DFT results

CsCl-type MgLa(110) slab, 16.8 Å slab; DFT-PBE; average nearest-neighbour interatomic distance 3.392 Å; vertical distance between the film's topmost and bottommost nuclei 13.88 Å; shortest nearest-neighbor distance 3.345 Å
In3Al2GaN6 (space group Cm, monoclinic), As(N) (site 4 of 4), 1 in every 24 substituted; PBE+D3(BJ) (remark: doubtful: it includes the strain energy of another functional's geometry); substitution energy 3.36 eV
SnPb2Ge8Si3 (space group Cm); PET-OMat-S (machine-learned potential); bulk modulus B0 50 GPa
ordered Cd0.4Zn0.6Te (space group I-4m2, tetragonal); DFT-PBEsol; calculated largest Eg near the Fermi energy 0.893 eV; calculated energy gap between occupied and unoccupied states 0.893 eV [expt.: Cd0.4Zn0.6Te (alloy, zinc blende, F-43m): optical gap = 1.7 eV (film, direct; thermally evaporated, annealed at 400 C in Ar, UV-VIS-NIR spectroscopy)]
TaNbN2 (space group Imm2), (100) surface, 8.7 Å film; DFT-PBEsol; surface energy σ 3.57 J/m^2
TaNbO5 (space group P2_1/m, monoclinic); DFT-PBE; a-axis lattice constant 3.871 Å; lattice parameter b 7.752 Å; lattice constant c 6.823 Å
InAlGa2S6(010) slab (space group Cm, monoclinic), 3.7 Å slab; HSE06@PBE; calculated lowest direct band-gap energy E_dir 2.466 eV
MoSeTe (space group P-3m1); DFT (LDA) (remark: doubtful: it includes the strain energy of another functional's geometry); formation energy per atom -0.49 eV/atom
ordered Sn0.5Ge0.125Si0.375 (space group R3m, rhombohedral), In(Sn) (site 1 of 4), 6.25% In doping, +1% biaxial strain in the (0001) plane; DFT-PBE; near-Fermi-level density of states (DOS, window half-width ≈ 0.4 eV) 0.201 states/eV per atom
ε-tricopper antimonide(100) slab, 4.3 Å slab; DFT-r2SCAN; surface energy σ 0.84 J/m^2
WMoS4 (space group P-3m1), Bi substituting for Mo, 1 in 8; optB88-vdW; calculated energy gap between occupied and unoccupied states 0.000 eV
potassium chromite (space group C2/m, monoclinic), neutral H(i), 32 atoms per supercell; DFT-r2SCAN; total spin magnetic moment of the cell 1 Bohr magnetons
Hf4ZrTiN4 (space group Pm, monoclinic); DFT-PBE; volume per atom 13.6 Å3/atom
CoNi2Si6 (space group Immm), neutral Ni interstitial, 36-atom cell; DFT-PBEsol; near-Fermi-level density of states (DOS, window half-width ≈ 0.4 eV) 0.208 states/eV per atom
ordered Hf0.5Zr0.5O2(010) slab (space group P2_1/m, monoclinic), 7.1 Å slab; DFT-PBEsol; E_vac − E_VBM 5.85 eV
BeTe (space group F-43m); RPBE+D3; calculated largest Eg near the Fermi energy 3.048 eV; calculated energy gap between occupied and unoccupied states 3.048 eV [expt.: band gap = 2.8 eV (indirect)]
A-site-ordered perovskite SrCu3Sn4O12; PBE+U; highest spin magnetic moment among all atomic sites 0.671 Bohr magnetons
MgGeSi2O6 (space group R3), sheet, 1 layer; rev-vdW-DF2; formation energy per atom -2.43 eV/atom
ordered Ge0.5Si2.5N4 (space group Pm, monoclinic), neutral V(Si) (site 3 of 5), 28 atoms per supercell; DFT-PBE (remark: doubtful: the moment doesn't fit the electron count, so bands are partly filled on this k-mesh); calculated largest Eg near the Fermi energy 2.837 eV; calculated energy gap between occupied and unoccupied states 0.000 eV
GaAl4As4Sb (space group R3m, rhombohedral); DFT-PBEsol; electron effective mass m* 0.34 mₑ
nickel(110) slab, 3.7 Å slab; DFT-PBEsol; surface energy σ 2.66 J/m^2 [expt.: Ni (Fm-3m): mean surface energy = 2.28 J/m² (crystal-vapor)]
PbAl2HfO6(11-20) slab (space group P-3m1, trigonal), 3.5 Å slab; DFT (LDA); E_vac − E_VBM 5.57 eV
Pb3ZrTi2O9 (space group Pmm2, orthorhombic), Cl(O) (site 3 of 6), 1 in every 18 substituted; DFT-PBEsol (remark: doubtful); total spin magnetic moment of the cell 0.004 Bohr magnetons; highest spin magnetic moment among all atomic sites 0.001 Bohr magnetons
ScZnAlO4 (space group R3m, rhombohedral); rigid-ion Morse (force field); volume per atom 11.6 Å3/atom
InGaAlSb3 (space group P3m1, trigonal), neutral V(In), 24-atom host supercell, chemical potentials taken from the elemental phases; DFT-PBEsol (remark: doubtful); defect formation enthalpy ΔHf 1.69 eV
WMoC (space group P2_12_12, orthorhombic), P(C) (next to 2 Mo and 4 W), doped with 12.5% phosphorus; DFT-r2SCAN (remark: doubtful: the average over energy may be far from the value at the Fermi level itself, and can even change the other way); near-Fermi-level density of states (DOS, window half-width ≈ 0.4 eV) 0.534 states/eV per atom
Fe4SbAs3S4 (space group P1, triclinic); GW (G0W0 from PBE); calculated energy gap 0.97 eV
monoclinic HfO2 (space group P21/c); DFT-PBEsol; a-axis lattice constant 5.099 Å; lattice parameter b 5.174 Å; lattice constant c 5.265 Å; crystallographic density Dx 10.21 g cm⁻³; average nearest-neighbour interatomic distance 2.073 Å; cell angle beta (conventional cell) 99.59 ° [expt.: a = 5.117, b = 5.175, c = 5.291 Å (on the paper's own axes), density = 10.3 g/cm³ (monoclinic, powder)]
Pb3S2Se (space group Immm, orthorhombic); r²SCAN+rVV10 (remark: doubtful); electron effective mass m* 0.16 mₑ
In4NAs2Sb (space group Pmm2), C substituting for As (site 1 of 2), 25% C; LAK; near-Fermi-level density of states (DOS, window half-width ≈ 0.4 eV) 0.164 states/eV per atom
RuPtAl2 (space group Fm-3m, cubic); DFT-r2SCAN; a-axis lattice constant 6.007 Å
ordered Mg0.5Hg0.5Se (space group R3m, rhombohedral), As(Se) (next to 1 Hg and 3 Mg), doped with 25% arsenic; B3LYP; calculated largest Eg near the Fermi energy 0.277 eV; calculated energy gap between occupied and unoccupied states 0.000 eV